We ran r²SCAN+rVV10 on BaAuIn (P-6m2) and found that its V/N is 31 Å³/atom.
We ran rVV10 on Lu2PbCl2 (R-3m) and found that its C33 is 34.67 GPa, its C44 is 13.97 GPa and its Poisson's ratio (Voigt–Reuss–Hill average) is 0.286.
When CBrN (Pmmn) (at 6 gigapascals) is calculated with mTASK, the calculated energy gap is 5.9 eV.
When Ti3WIn2 (P4/mmm) is calculated with PET-MAD-S 1.6 (machine-learned potential), the shear modulus (VRH average) is 46.22 GPa, the Young's modulus E in the Hill approximation is 121.1 GPa, the C11 is 157.6 GPa, the C12 is 89.80 GPa, the C13 is 83.25 GPa and the C33 is 133.8 GPa.
We ran PET-MAD-S 1.6 (machine-learned potential) on MgBe4SSe4 (I-4m2) and found that its V/N is 18 Å³/atom.
We ran AM05 on AgPbSeI (R3m) (remark: doubtful: it includes the strain energy of another functional's geometry) and found that its E_f is -0.3 eV atom⁻¹.
When AgCuCdGeSe2S2 (C2) is calculated with PET-OMAD-S+D3(BJ) (machine-learned potential), the V/N is 22 Å³/atom.
When BaZn2AgSi (I4mm) (lattice parameters set to BaMg2AgSi values) is calculated with LDA (VWN), the calculated energy gap is 0.0 eV.
When Al4P3Sb (Amm2) (+2% uniaxial strain along [100]) is calculated with PET-OMat-S (machine-learned potential), the E_strain is 2.754 meV/atom and the uniaxial stress (tension positive) is 1.945 GPa.
We ran hybrid DFT (HSE06) on Cs3TaS2Se2 (Fmm2) and found that its unit-cell parameter a is 10.77 Å, its b-axis lattice constant is 13.39 Å, its c is 8.893 Å, its D_calc is 4.150 g/cm3, its mean nearest-neighbour distance is 2.766 Å and its minimum first-shell coordination distance d_min of S is 2.252 Å.
We ran DFT (PBEsol) on rocksaline MgMoN2 (ε_[0001] = +2%, uniaxial) and found that its V/N is 10 Å³/atom. As measured, unstrained MgMoN2 (P63/mmc) has a volume of 9.68 Å³/atom (298 K, diffraction).
We ran hybrid DFT (HSE06) on ordered In0.5Al0.5Te (Pnma) and found that its calculated Eg^dir is 0.354 eV.
We ran hybrid DFT (HSE06) on Rh2Sn3Pb (Fmm2) (at 12 GPa) and found that its calculated energy gap is 0.0 eV.
When W2VSi6 (C222) is calculated with DFT-LDA, the density of states within about 0.2 eV of the Fermi energy is 0.284 states/eV per atom.
We ran DFT (PBEsol) on RbNaAuBi (Ama2) and found that its calculated energy gap is 0.7 eV.
We ran DFT (PBEsol) on Ir4Cd4AlB (C2/m) and found that its density of states within about 0.2 eV of the Fermi energy is 0.395 states/eV per atom, its shear modulus (VRH average) is 56.93 GPa, its Young's modulus E in the Hill approximation is 152.8 GPa, its Poisson's ratio (Voigt–Reuss–Hill average) is 0.342, its longitudinal sound speed in the polycrystalline material is 4.296 km s⁻¹ and its speed of sound (shear waves, polycrystal) is 2.106 km s⁻¹.
We ran hybrid DFT (HSE06) on Li2TiO3 (Cmmm) and found that its calculated Eg^dir is 4.558 eV.
We ran MACE-MPA-0 (machine-learned potential) on Zr3MoSi2 (Fmm2) and found that its E_f is -0.6 eV atom⁻¹.
We ran DFT-LDA on ScRhNi2 (P4/mmm) (remark: doubtful) and found that its lowest optical phonon frequency at Γ (imaginary shown as negative) is 162.9 cm⁻¹.
When rock-salt ZnO (Fm-3m) (-0.5% uniaxial strain along [111]) is calculated with PBEsol+D4, the calculated energy gap is 0.9 eV. In experiments on unstrained ZnO (P63mc), the band gap is 3.2 eV (300 K).
We ran PET-OMAD-S (machine-learned potential) on TiRhGa (P6_3/mmc) and found that its lowest optical phonon frequency at Γ (imaginary shown as negative) is -66.02 cm⁻¹.
We ran DFT (PBEsol) on Cs2Cd2SPo2 (C2/m) (+3% uniaxial strain along [001]) and found that its V/N is 38 Å³/atom.
When InGaZnO4 (R3m) is calculated with hybrid DFT (HSE06), the calculated Eg^dir is 3.001 eV. In the lab, InGaZnO4 (R-3m) shows a band gap of 3.5 eV (single crystal).
When Ca2MgSbAs (Cmc2_1) is calculated with DFT (r2SCAN) (remark: without LO-TO splitting), the highest optical phonon frequency at Γ is 296 cm⁻¹.